Within DFT (PBEsol), a (1 0 0) slab of Ti₆RhCu (space group I4/mmm, tetragonal) (4.3 Å thick) is found to have a density of states within about 0.2 eV of the Fermi level of 1.434 states/eV per atom.
A (1 1 0) slab of Ti₃FeIr₂ (space group P4/mmm, tetragonal) (10.3 Å thick) was studied in DFT-LDA, where its density of states within about 0.2 eV of the Fermi level equals 0.935 states/eV per atom.
A (1 1 0) slab of TmHg (space group Pm-3m, cubic) (5.2 Å thick) was studied in optPBE-vdW, where its density of states within about 0.2 eV of the Fermi level equals 4.062 states/eV per atom, its spin polarisation near the Fermi level equals -81.79 % and its largest spin moment on one atom equals 1.196 μB.
A (001) slab of Zr₂ZnC (slab thickness of about 9 Å, surface indexed in the ordered cell) was studied in DFT (PBEsol), where its density of states within about 0.2 eV of the Fermi level equals 0.664 states/eV per atom.
La₂Fe₂O₃S₂ (space group I4/mmm, tetragonal) was studied in DFT (r2SCAN), where its density of states within about 0.2 eV of the Fermi level equals 0.251 states/eV per atom, its spin polarisation near the Fermi level equals -99.79 % and its largest spin moment on one atom equals 3.437 μB. When it is measured, the ordered moment is 3.3 μB (anti-Sr2MnO2Mn2Sb2 type, tetragonal, for Fe, 1.8 K, neutron powder diffraction).
Within hybrid DFT (HSE06), the (001) surface of CeRuSn (space group C2/m) (9.6 Å film) is found to have a density of states within about 0.2 eV of the Fermi level of 0.407 states/eV per atom.
Within r2SCAN+D3(BJ), a (0001) slab of Rh₂Pd₃ (space group R-3m, rhombohedral) (11.1 Å thick) is found to have a density of states within about 0.2 eV of the Fermi level of 2.254 states/eV per atom.
A (10-10) slab of Mg₅In (space group R32, rhombohedral) (9.5 Å thick) was studied in MS1, where its density of states within about 0.2 eV of the Fermi level equals 0.427 states/eV per atom.